- cadmium oxide(110) slab [F-43m], 5.4 Å slab: HSE06 theoretical lowest direct bandgap 1.945 eV [measured: bulk CdO (phase not stated): smallest direct gap = 2.28 eV (100 K, thermoreflectance)]
- GST124 [R3m]: HSE06 theoretical lowest direct bandgap 0.476 eV
- alpha-quartz silica(0001) slab [P3221], 9.1 Å slab: PBEsol theoretical lowest direct bandgap 3.768 eV [measured: bulk SiO2 (P42/mnm): optical gap = 8.75 eV (single crystal, 290 K, optical absorption threshold)]
- fluorite-type lead fluoride: HSE06 theoretical lowest direct bandgap 5.932 eV [measured: band gap = 5.84 eV (298 K, reflectance)]
- BeNaAs(11-20) slab [P63/mmc], 9.6 Å slab: r2SCAN theoretical lowest direct bandgap 1.966 eV
- InCu3O2 [R-3m], (0001) surface, 9.7 Å film: r2SCAN (remark: doubtful: the gap is so narrow that the bands may be crossed or inverted) theoretical lowest direct bandgap 0.082 eV
- ZnCdO2(11-20) slab [P3m1], 5.1 Å slab: LDA theoretical lowest direct bandgap 1.238 eV
- zinc silicon nitride [R3m]: HSE06@PBE theoretical lowest direct bandgap 2.056 eV
- sodium bismuth sulfide [R-3m]: revPBE+D3(BJ) theoretical lowest direct bandgap 1.685 eV [measured: NaBiS2 (alloy, Fm-3m): band gap = 1.4 eV (nanostructure, optical absorption)]
- B3 beryllium telluride(110) slab, 7.9 Å slab: HSE06 theoretical lowest direct bandgap 3.083 eV [measured: bulk BeTe (zinc blende, F-43m): smallest direct gap = 4.1 eV (300 K, optical reflection)]
- BaSrF4 [R-3m]: HSE06@PBE theoretical lowest direct bandgap 8.640 eV
- tungstenite (tungsten disulfide) [P63/mmc], ultrathin sheet, 3-layer: rev-vdW-DF2 theoretical lowest direct bandgap 1.833 eV [measured: bulk WS2 (P63/mmc): smallest direct gap = 1.97 eV (spectroscopic ellipsometry)]
- MgHgSe2 [R3m], (11-20) surface, 10.7 Å film: r2SCAN+D3(BJ) theoretical lowest direct bandgap 1.482 eV
- Ge5SSeTe3(010) slab [Cm], 6.2 Å slab: PBE theoretical lowest direct bandgap 0.761 eV
- SnSeS(110) slab [Imma], 13.5 Å slab: r2SCAN theoretical lowest direct bandgap 0.769 eV
- AlGaNP(11-20) slab [P3m1], 5.3 Å slab: LAK theoretical lowest direct bandgap 1.745 eV